tetragonal Hf2ZrGeO8 (#121)
functional: DFT-r2SCAN
remark: without LO-TO splitting
ω_max(Γ): 768 cm⁻¹

BaAu2F12 (P-43m)
functional: DFT-r2SCAN
remark: has imaginary modes; without LO-TO splitting
ω_max(Γ): 681 cm⁻¹

C12H20 (P-1)
functional: r2SCAN+rVV10
remark: without LO-TO splitting
ω_max(Γ): 3114 cm⁻¹

rhombohedral magnesium monosulfide (#160)
functional: DFT-r2SCAN
remark: without LO-TO splitting
ω_max(Γ): 400 cm⁻¹
experimental value: MgS (Fm-3m): highest zone-centre phonon = 240 cm⁻¹ (infrared spectroscopy)

cubic strontium scandate (#227)
functional: DFT-r2SCAN
remark: without LO-TO splitting
ω_max(Γ): 639 cm⁻¹

tetragonal ordered GaSb0.5As0.5 (#122)
functional: r2SCAN+rVV10
remark: without LO-TO splitting
ω_max(Γ): 258 cm⁻¹

monoclinic Cs2Ag2ThSe4 (#12)
functional: r2SCAN+rVV10
remark: without LO-TO splitting
ω_max(Γ): 178 cm⁻¹

tetragonal LiReO2F4 (#113)
functional: r2SCAN+rVV10
remark: has imaginary modes; without LO-TO splitting
ω_max(Γ): 1064 cm⁻¹

Ga2S3 (Imm2)
functional: DFT-r2SCAN
remark: without LO-TO splitting
ω_max(Γ): 406 cm⁻¹
experimental value: Ga2S3 (Cc): highest zone-centre phonon = 411 cm⁻¹ (powder, infrared spectroscopy)

G-phase MnAl12
functional: DFT-r2SCAN
remark: without LO-TO splitting
ω_max(Γ): 364 cm⁻¹

rhombohedral sodium metaborate (#167)
functional: DFT-r2SCAN
remark: without LO-TO splitting
ω_max(Γ): 1582 cm⁻¹

YAuSi (P63/mmc)
functional: DFT-r2SCAN
remark: has imaginary modes; without LO-TO splitting
ω_max(Γ): 324 cm⁻¹

calcite-type vanadium(III) borate (#167)
functional: r2SCAN+U
remark: without LO-TO splitting
ω_max(Γ): 1214 cm⁻¹

orthorhombic dicalcium ruthenate (#61)
functional: DFT-r2SCAN
remark: without LO-TO splitting
ω_max(Γ): 677 cm⁻¹

Nd2OSeF2 (P63/m)
functional: DFT-r2SCAN
remark: without LO-TO splitting
ω_max(Γ): 520 cm⁻¹

monoclinic AgSi2BO6 (#15)
functional: DFT-r2SCAN
remark: without LO-TO splitting
ω_max(Γ): 1172 cm⁻¹

monoclinic AgPSe3F6 (#12)
functional: r2SCAN+rVV10
remark: without LO-TO splitting
ω_max(Γ): 830 cm⁻¹

Ba2BiAlSe5 (Cmc21)
functional: r2SCAN+rVV10
remark: without LO-TO splitting
ω_max(Γ): 396 cm⁻¹

orthorhombic lead uranate (#57)
functional: DFT-r2SCAN
remark: without LO-TO splitting
ω_max(Γ): 743 cm⁻¹

orthorhombic SnO(SeO3) (#46)
functional: DFT-r2SCAN
remark: without LO-TO splitting
ω_max(Γ): 885 cm⁻¹

Ba3SrCo4O12 (Pmm2)
functional: r2SCAN+U
remark: has imaginary modes; without LO-TO splitting
ω_max(Γ): 667 cm⁻¹

monoclinic vanadium(IV) carbonate (#14)
functional: r2SCAN+U
remark: without LO-TO splitting
ω_max(Γ): 1585 cm⁻¹

monoclinic Pb2CdUO6 (#14)
functional: DFT-r2SCAN
remark: without LO-TO splitting
ω_max(Γ): 695 cm⁻¹

monoclinic Ag3In2GaSe6 (#5)
functional: r2SCAN+rVV10
remark: without LO-TO splitting
ω_max(Γ): 248 cm⁻¹

tetragonal BaMnAsF (#129)
functional: PBEsol+U
remark: without LO-TO splitting
ω_max(Γ): 268 cm⁻¹

Y4Sb3 (I-43d)
functional: r2SCAN+rVV10
remark: without LO-TO splitting
ω_max(Γ): 171 cm⁻¹

trigonal LaCoRuO6 (#149)
functional: r2SCAN+U
remark: has imaginary modes; without LO-TO splitting
ω_max(Γ): 719 cm⁻¹

tetragonal lanthanum copper oxyselenide (#129)
functional: DFT-r2SCAN
remark: without LO-TO splitting
ω_max(Γ): 442 cm⁻¹

rhombohedral MgMnGa2O6 (#146)
functional: r2SCAN+U
remark: without LO-TO splitting
ω_max(Γ): 684 cm⁻¹

orthorhombic Tl2Au4S3 (#59)
functional: DFT-r2SCAN
remark: without LO-TO splitting
ω_max(Γ): 364 cm⁻¹

rhombohedral La2NiTiO6 (#148)
functional: r2SCAN+U
remark: has imaginary modes; without LO-TO splitting
ω_max(Γ): 729 cm⁻¹

rock-salt yttrium monoarsenide
functional: DFT-r2SCAN
remark: without LO-TO splitting
ω_max(Γ): 176 cm⁻¹